DFT results

r2SCAN run on wurtzite InSb in P63mc finished: volume = 35.2 Å³/atom [lab value: InSb (F-43m): volume = 33.98 Å³/atom (diffraction)]